Computed values

Neutral antisite As on the Cu sublattice in CuIn<sub>3</sub>As<sub>2</sub>Se<sub>2</sub> (space group P-4m2, tetragonal) (32-atom supercell) was studied in HSE06 hybrid DFT, where its calculated widest DOS gap near the Fermi level E<sub>F</sub> equals 0.407 eV and its calculated highest occupied to lowest unoccupied eigenvalue gap equals 0.000 eV.

Within HSE06 hybrid DFT, substitutional vanadium on the Se site (site 1 of 2) in ε-InSe (space group P-6m2, hexagonal) (substitution level 1/16) (remark: doubtful: the moment doesn't fit the electron count, so bands are partly filled on this k-mesh) is found to have a calculated widest DOS gap near the Fermi level E<sub>F</sub> of 0.425 eV, a calculated highest occupied to lowest unoccupied eigenvalue gap of 0.000 eV, a net μ<sub>spin</sub> per cell of 3.5 μ_B and a highest spin moment of any atom of 2.848 μ_B. Experiment gives undoped InSe (P-6m2) a band gap of 1.31 eV (4 K, near-band-edge photoluminescence peak).

In<sub>3</sub>Ga<sub>4</sub>AlAs<sub>8</sub> (space group Cm, monoclinic) was studied in HSE06 hybrid DFT, where its calculated widest DOS gap near the Fermi level E<sub>F</sub> equals 0.912 eV and its calculated highest occupied to lowest unoccupied eigenvalue gap equals 0.912 eV.

Within DFT-LDA, VFe4AlSi2 (space group R-3m) is found to have a calculated widest DOS gap near the Fermi level E<sub>F</sub> of 0.221 eV and a calculated highest occupied to lowest unoccupied eigenvalue gap of 0.221 eV.

Within HSE06 hybrid DFT, substitutional Zr on the Sr site in cubic SrTiO<sub>3</sub> (space group Pm-3m, cubic) (Zr doping level: 12.5%) (remark: doubtful: the cells may differ in a second way, such as a distortion that only some of them made, so their differences needn't come from the stated change) is found to have a calculated widest DOS gap near the Fermi level E<sub>F</sub> of 3.233 eV, a calculated highest occupied to lowest unoccupied eigenvalue gap of 0.000 eV, a net μ<sub>spin</sub> per cell of 2 μ_B and a highest spin moment of any atom of 0.413 μ_B. Experiment gives undoped SrTiO3 (cubic perovskite, Pm-3m) a band gap of 3.25 eV.

Cd<sub>6</sub>SSe<sub>2</sub>Te<sub>3</sub> (space group P-4m2, tetragonal) was studied in HSE06 hybrid DFT, where its calculated widest DOS gap near the Fermi level E<sub>F</sub> equals 1.331 eV and its calculated highest occupied to lowest unoccupied eigenvalue gap equals 1.331 eV.

Substitutional Si on the As site (site 2 of 2) in a sheet of As<sub>2</sub>O<sub>3</sub> (substitution level 1/8) was studied in r2SCAN meta-GGA, where its calculated widest DOS gap near the Fermi level E<sub>F</sub> equals 2.406 eV and its calculated highest occupied to lowest unoccupied eigenvalue gap equals 2.406 eV.

Within TASK, a neutral O vacancy in CaPdO<sub>3</sub> (space group P6<sub>3</sub>22, hexagonal) (30-atom supercell) is found to have a calculated widest DOS gap near the Fermi level E<sub>F</sub> of 0.856 eV and a calculated highest occupied to lowest unoccupied eigenvalue gap of 0.856 eV.

Within HSE06+D3(BJ), P substituting for S (site 2 of 7) in Pt3SnSeS7 (space group P1) (1 in 28) is found to have a calculated widest DOS gap near the Fermi level E<sub>F</sub> of 0.860 eV and a calculated highest occupied to lowest unoccupied eigenvalue gap of 0.000 eV.

Substitutional Se on the S site (next to 3 Cd and 3 Pb) in Pb<sub>2</sub>CdS<sub>3</sub> (space group P-3m1, trigonal) (substitution level 1/27) was studied in HSE06 hybrid DFT, where its calculated widest DOS gap near the Fermi level E<sub>F</sub> equals 1.364 eV and its calculated highest occupied to lowest unoccupied eigenvalue gap equals 1.364 eV.

Neutral antisite Bi on the Na sublattice (site 1 of 2) in Na<sub>2</sub>BiInSe<sub>4</sub> (space group P2/m, monoclinic) (32-atom supercell) was studied in HSE06 hybrid DFT, where its calculated widest DOS gap near the Fermi level E<sub>F</sub> equals 0.984 eV.

Within HSE06 hybrid DFT, substitutional S on the P site (next to 3 Al and 1 In) in InAl<sub>3</sub>PAs<sub>3</sub> (space group P3m1, trigonal) (substitution level 1/6) (remark: doubtful) is found to have a calculated widest DOS gap near the Fermi level E<sub>F</sub> of 1.280 eV.

Ca6GeO8 (space group Fm-3m) was studied in B3PW91, where its calculated widest DOS gap near the Fermi level E<sub>F</sub> equals 4.685 eV and its calculated highest occupied to lowest unoccupied eigenvalue gap equals 4.685 eV.

Within HSE06 hybrid DFT, substitutional Rb on the Ba site in Ba<sub>2</sub>BiTaO<sub>6</sub> (space group R-3, rhombohedral) (substitution level 1/6) is found to have a calculated widest DOS gap near the Fermi level E<sub>F</sub> of 3.036 eV, a calculated highest occupied to lowest unoccupied eigenvalue gap of 0.478 eV and a highest spin moment of any atom of 0.170 μ_B. When Ba2BiTaO6 (R-3) is measured, the band gap is 3.2 eV (film, 40 nm, optical absorption).

Substitutional In on the Ge site (6-fold site) in post-titanite CaGe<sub>2</sub>O<sub>5</sub> (substitution level 1/8) was studied in r²SCAN-L, where its calculated widest DOS gap near the Fermi level E<sub>F</sub> equals 2.835 eV and its calculated highest occupied to lowest unoccupied eigenvalue gap equals 0.000 eV.

Substitutional Te on the S site (site 1 of 3) in Hf<sub>5</sub>S<sub>3</sub>Se<sub>7</sub> (space group P3m1, trigonal) (substitution level 1/9) was studied in HSE06+D3(BJ), where its calculated widest DOS gap near the Fermi level E<sub>F</sub> equals 1.100 eV and its calculated highest occupied to lowest unoccupied eigenvalue gap equals 1.100 eV.